PBEsol predicts that Au_Pd (site 4 of 5) in NbFePd14 in P4/mmm (site fraction 1/28) has a lattice parameter a of 5.517 angstrom, a unit-cell parameter c of 7.685 angstrom, a ⟨d⟩ from the doped site to its 12 NNs of 2.741 angstrom and a change in average atomic volume of 0.547 %.

r2SCAN gives In substituting for Al (site 4 of 5) in Ga3Al5P2As6 in R3m (1 in 15) a lattice parameter a of 3.988 angstrom, a unit-cell parameter c of 78.18 angstrom, a ⟨d⟩ from the doped site to its 4 NNs of 2.594 angstrom and a change in average atomic volume of 0.960 %.

r2SCAN predicts that CaCuF6 in R-3 has a lattice parameter a of 5.016 angstrom and a unit-cell parameter c of 14.20 angstrom.

r2SCAN gives Pb_Rh in ScZnRhO4 in Imma (site fraction 1/4) a lattice parameter a of 6.197 angstrom, a cell parameter along the b axis of 6.199 angstrom, a unit-cell parameter c of 8.598 angstrom, a ⟨d⟩ from the doped site to its 6 NNs of 2.319 angstrom and a change in average atomic volume of 4.122 %.

PBEsol predicts that Sb_Fe in FeIn2O4 in I4_1/amd (site fraction 1/4) has a lattice parameter a of 6.412 angstrom, a unit-cell parameter c of 9.059 angstrom, a ⟨d⟩ from the doped site to its 4 NNs of 2.186 angstrom and a change in average atomic volume of 3.809 %.

HSE06 predicts that N_S in Ba2Se3S in P1 (25% N doping) has a lattice parameter a of 4.940 angstrom, a cell parameter along the b axis of 5.362 angstrom, a unit-cell parameter c of 8.570 angstrom, an avg. dopant–NN distance of 1.825 angstrom and a change in average atomic volume of -1.012 %.

HSE06 predicts that Sr2Sc2O5 in C2/m has a lattice parameter a of 11.53 angstrom, a cell parameter along the b axis of 4.125 angstrom and a unit-cell parameter c of 6.098 angstrom.

r2SCAN predicts that Nb6C3N in R3 has a lattice parameter a of 5.427 angstrom and a unit-cell parameter c of 15.12 angstrom.

r2SCAN predicts that Au4In7Bi in P-43m has a lattice parameter a of 6.648 angstrom.

r2SCAN gives Zn_Al (site 1 of 3) in GaAlPSb in Pm (site fraction 1/12) a lattice parameter a of 7.104 angstrom, a cell parameter along the b axis of 4.078 angstrom, a unit-cell parameter c of 10.10 angstrom, a ⟨d⟩ from the doped site to its 4 NNs of 2.477 angstrom and a change in average atomic volume of -0.451 %.

r2SCAN gives C_B (site 1 of 2) in Ga2AlB2As5 in Cm (site fraction 1/12) a lattice parameter a of 19.71 angstrom, a cell parameter along the b axis of 3.763 angstrom, a unit-cell parameter c of 5.267 angstrom, a ⟨d⟩ from the doped site to its 4 NNs of 2.152 angstrom and a change in average atomic volume of -0.072 %.

r2SCAN predicts that Lu_Y in Y3AlO in Pm-3m (site fraction 1/24) has a lattice parameter a of 4.713 angstrom, a ⟨d⟩ from the doped site to its 2 NNs of 2.291 angstrom and a change in average atomic volume of -0.355 %.

r²SCAN+D3(BJ) gives Hf_Ga in hexagonal GaS (site fraction 1/16) a lattice parameter a of 3.601 angstrom, a unit-cell parameter c of 15.59 angstrom, a ⟨d⟩ from the doped site to its 4 NNs of 2.463 angstrom and a change in average atomic volume of 1.726 %.

r2SCAN predicts that Mn5FeCo4 in P4/mmm (remark: doubtful) has a lattice parameter a of 2.850 angstrom, a unit-cell parameter c of 14.27 angstrom, a ρ of 8.115 g/cc, an average nearest-neighbor distance ⟨dNN⟩ of 2.466 angstrom and a smallest interatomic separation of 2.462 angstrom.

r2SCAN predicts that Pb substituting for Ge (site 2 of 3) in Y2CuNi3Ge4 in P-4m2 (1 in 12) has a lattice parameter a of 4.101 angstrom, a unit-cell parameter c of 9.720 angstrom, a ⟨d⟩ from the doped site to its 4 NNs of 2.533 angstrom and a change in average atomic volume of 2.515 %.

When HAlSO5 (C2/c) is measured, a = 7.111, b = 7.031, c = 7.009 Å (single crystal, single-crystal X-ray diffraction, on the paper's own axes). r2SCAN predicts that HAlSO5 in C2/c has a lattice parameter a of 7.116 angstrom, a cell parameter along the b axis of 7.056 angstrom and a unit-cell parameter c of 7.016 angstrom.